Calculated properties

HSE06+D3 gives C$_2$H$_3$As [Cmc2$_1$] a computed VBM–CBM gap of 4.06 eV. HSE03 predicts that Ca2Al2Te5 [P-3m1] has a computed VBM–CBM gap of 0.89 eV. hybrid DFT (HSE06) gives LiBi$_4$Nb$_3$O$_{14}$ [C2/c] (applied [001]–[010] shear of +1.5%) a computed VBM–CBM gap of 4.09 eV. Measurements on unstrained LiBi4Nb3O14 (C2/c) find a band gap of 3.0 eV (UV-visible spectra). DFT-PBEsol predicts that La$_3$CdO$_4$ [Pm$\bar{3}$m] has a computed VBM–CBM gap of 0.00 eV. hybrid DFT (HSE06) gives carbon diselenide [Cmce] a computed VBM–CBM gap of 2.62 eV. SCAN gives VCr$_2$B$_4$ [Immm] a computed VBM–CBM gap of 0.00 eV. rVV10 gives Nb$_2$S$_2$SeTe [Pm] (in the Ti$_2$S$_2$SeTe lattice) a computed VBM–CBM gap of 0.00 eV. evGW@r2SCAN predicts that CdHgZn$_2$S$_4$ [Pm] has a computed VBM–CBM gap of 2.30 eV. DFT (r2SCAN) gives SnBi2ZrO6 [R3] a computed VBM–CBM gap of 1.90 eV. N12-SX gives neon [Fm$\bar{3}$m] a computed VBM–CBM gap of 14.75 eV. In experiments on Ne (Fm-3m), the band gap is 21.58 eV (at an unstated temperature, by optical transmission, on a film). AM05 predicts that Sc2Zn [I4/mmm] (on the lattice of Sc2Ag) has a computed VBM–CBM gap of 0.00 eV. HLE16 predicts that Ag$_2$TeBr$_6$ [R$\bar{3}$] (ordered R$\bar{3}$ structure with 67% unlike-atom pairs) has a computed VBM–CBM gap of 2.49 eV. hybrid DFT (HSE06) gives CrHf$_2$NbN$_4$ [I$\bar{4}$m2] a computed VBM–CBM gap of 0.00 eV. DD-RSH-CAM predicts that oxygen [P4$_1$2$_1$2] has a computed VBM–CBM gap of 10.65 eV. hybrid DFT (HSE06) predicts that silver orthothiophosphate [I$\bar{4}$2m] (biaxially strained by -1% in the (001) plane) has a computed VBM–CBM gap of 2.22 eV. When unstrained Ag3PS4 (Pmn21) is measured, the band gap is 2.43 eV (powder, diffuse reflectance). SG4 predicts that Pb3BeSSe3 [Cm] has a computed VBM–CBM gap of 0.69 eV. DFT-PBEsol predicts that LaInSeTe [R3m] has a computed VBM–CBM gap of 0.52 eV. hybrid DFT (HSE06) gives Co6Pd2Sn3Sb [Pmm2] a computed VBM–CBM gap of 0.00 eV. HSE12s predicts that TaNbPt$_{14}$ [P$\bar{1}$] has a computed VBM–CBM gap of 0.00 eV. PBE0 predicts that Sn$_2$H$_2$Cl$_4$ [P2$_1$/c] (biaxially strained by +1% in the (001) plane) has a computed VBM–CBM gap of 5.09 eV. r2SCAN-L predicts that Zr$_3$Pd$_5$ [P4/mmm] (ε_[110] = +2.25%, uniaxial) has a computed VBM–CBM gap of 0.00 eV. hybrid DFT (HSE06) gives Ti$_6$TlInN$_2$ [P4/mmm] a computed VBM–CBM gap of 0.00 eV. r2SCAN+D3(BJ) predicts that Pt3ZrTeSe7 [P3m1] (+3% uniaxial strain along [11-20], other dimensions held) has a computed VBM–CBM gap of 0.00 eV. HISS predicts that L12 Fe$_3$Ga (ε_[111] = +0.75%, uniaxial) has a computed VBM–CBM gap of 0.00 eV. DFT (r2SCAN) predicts that orthorhombic lanthanum titanium trioxide (ε_[001] = -0.8%, uniaxial) has a computed VBM–CBM gap of 0.00 eV. As measured, unstrained LaTiO3 (orthorhombic perovskite, Pbnm, Pnma) has a band gap of 0.2 eV. hybrid DFT (HSE06) predicts that InBiS$_2$ [R$\bar{3}$m] has a computed VBM–CBM gap of 0.00 eV. r2SCANh gives WInO$_4$ [P$\bar{3}$m1] (biaxially strained by -3% in the (10$\bar{1}$0) plane) a computed VBM–CBM gap of 4.61 eV. DFT-PBEsol gives Li4OBr2 [I4/mmm] (+2% biaxial strain in the (110) plane) a computed VBM–CBM gap of 4.42 eV. DFT-PBEsol predicts that CdHgSe$_2$ [R3m] has a computed VBM–CBM gap of 0.00 eV. MN12-SX predicts that Ba$_2$LaTaO$_6$ [C2/m] (ε_[100] = +1%, uniaxial) has a computed VBM–CBM gap of 5.20 eV. DFT (r2SCAN) predicts that Al4NP2Sb [Pmm2] (on the lattice of Ga4NP2Sb) has a computed VBM–CBM gap of 0.00 eV. hybrid DFT (HSE06) predicts that AgCuIn [I4/mmm] has a computed VBM–CBM gap of 0.00 eV.